NaCl-type SrO by hybrid DFT (HSE06) => calculated bandgap 4.77 eV [lab value: band gap = 6.0 eV]
GeSi2O6 (C222), ε_[001] = -0.5%, uniaxial by DFT (PBE) => calculated bandgap 4.50 eV
TaInSr2O6 (C2/m), ε_biax = +3% in the (100) plane by DFT (PBEsol) => calculated bandgap 3.68 eV [lab value: unstrained TaInSr2O6 (P21/c): band gap = 3.84 eV (powder, diffuse reflectance)]
CdMg3N2I2 (Cmm2), +2.4% axial strain along [010] at fixed cross-section by HSE06@PBE (remark: doubtful: the step to a band edge, which was taken from another method's bands, may not hold here) => calculated bandgap 1.49 eV
PbCd2Li4GeS8 (Pm), at a pressure of 0.5 GPa by revTPSS => calculated bandgap 1.61 eV
Ru2WNb2Ta (P4mm), ε_biax = -0.75% in the (110) plane by TPSS => calculated bandgap 0.00 eV
Hf2S3Se (Cm) by HSE06@PBE => calculated bandgap 0.85 eV
MnS2 (Fd-3m) by WC => calculated bandgap 0.00 eV [lab value: MnS2 (Pa-3): band gap = 2.0 eV (approximate value quoted from Zhou et al.)]
ordered Cd0.5Zn0.5Te (P3m1) by hybrid DFT (HSE06) => calculated bandgap 1.46 eV
Li3AgC2O6 (C2/m), at 12 GPa by HSE06@PBE => calculated bandgap 4.17 eV
NbLiO3 (Amm2) by hybrid DFT (HSE06) => calculated bandgap 3.93 eV [lab value: NbLiO3 (R3c): optical gap = 3.78 eV (single crystal, indirect, non-reduced crystal, optical absorption)]
TaBiBa2O6 (Amm2) by HSE06@PBE => calculated bandgap 1.52 eV [lab value: TaBiBa2O6 (R-3): band gap = 3.2 eV (film, 40 nm, optical absorption)]
WSSe, 2D sheet by HSE03 => calculated bandgap 2.06 eV
CuSb4AlTe8 (C2/m) by DFT (LDA) => calculated bandgap 0.00 eV
rock salt InAs by DFT (PBE) => calculated bandgap 0.00 eV [lab value: InAs (phase not stated): band gap = 0.36 eV (300 K, thermal band gap)]
BaSrTiHfO6 (I-4) by GW (G₀W₀@PBEsol) => calculated bandgap 4.33 eV
Ni2Hf3Si3 (Cmcm), ε_biax = +1.6% in the (010) plane by revTPSS => calculated bandgap 0.00 eV
Cd2AsI (R3m) by HSE06+D3(BJ) => calculated bandgap 0.54 eV
RbN2 (I4/mmm), ε_biax = -1.5% in the (100) plane by DFT (PBEsol) => calculated bandgap 0.00 eV
TlAgI2 (I4/mcm), ε_biax = -0.5% in the (001) plane by HSE06@PBE => calculated bandgap 1.85 eV
SnSiO4 (Cmmm), +1.2% biaxial strain in the (010) plane by RPBE => calculated bandgap 0.93 eV
HfSiO4 (Cmmm), keeping the TiSiO4 lattice by PBE0 => calculated bandgap 4.18 eV [lab value: unstrained HfSiO4 (amorphous): band gap = 6.0 eV]
ScAl3N4 (Pm-3m) by GW (G₀W₀@PBE) => calculated bandgap 3.55 eV
AlCu2Ag (R3m), at a pressure of 3 GPa by DFT (r2SCAN) => calculated bandgap 0.00 eV